DFT results

1. Ni4TiSiO8 (F-43m, no. 216): DFT-PBEsol K0 208 GPa
2. In2AlSb3 (P-3m1, no. 164): r²SCAN+SOC K0 57 GPa
3. ZrGeO4 (zirconium orthogermanate) (I41/a, no. 88): PET-MAD-S 1.6 (machine-learned potential) K0 220 GPa; vs expt.: bulk modulus 238 GPa
4. W2Pt (Fm-3m, no. 225): EAM (force field) K0 208 GPa
5. Li3P (trilithium phosphide) (Fm-3m, no. 225): DFT-PBEsol K0 46 GPa; vs expt.: Li3P (hexagonal Na3As-type, P63/mmc): bulk modulus 30 GPa (powder, 300 K, XRD pressure-volume data)
6. Sn2GeSiO8 (C2, no. 5): DFT-PBEsol K0 8 GPa
7. GeSi3C3Sn (P3m1, no. 156): GFN1-xTB (tight binding) K0 138 GPa
8. PtAs2 (platinum diarsenide) (Pa-3, no. 205): DFT-PBE K0 136 GPa; vs expt.: bulk modulus 224 GPa (cubic pyrite, powder, synchrotron X-ray diffraction in diamond anvil cell)
9. Fe4Co3Pt (Cmmm, no. 65): PET-OMat-S (machine-learned potential) K0 172 GPa
10. InAl5As6 (Pmm2, no. 25): DFT-r2SCAN K0 73 GPa
11. MgHgZn4S6 (R3m, no. 160): PET-OMat-S (machine-learned potential) K0 62 GPa
12. Se (elemental selenium) (P3121, no. 152): DFT-PBE (remark: doubtful: it relaxed to a cell whose proportions differ from the given one's by over 8%) K0 10 GPa; vs expt.: bulk modulus 9.1 GPa (hexagonal, 298 K)
13. Ti3NbB4 (Pm, no. 6): MACE-MPA-0 (machine-learned potential) K0 228 GPa
14. bcc elemental tantalum: MACE-MPA-0 (machine-learned potential) K0 203 GPa; vs expt.: bulk modulus 200 GPa (298 K, isothermal)
15. LiYAgP2 (Pmmm, no. 47): vdW-DF-cx K0 81 GPa
16. Sc2GeSiO7 (Cm, no. 8): MACE-MPA-0 (machine-learned potential) K0 148 GPa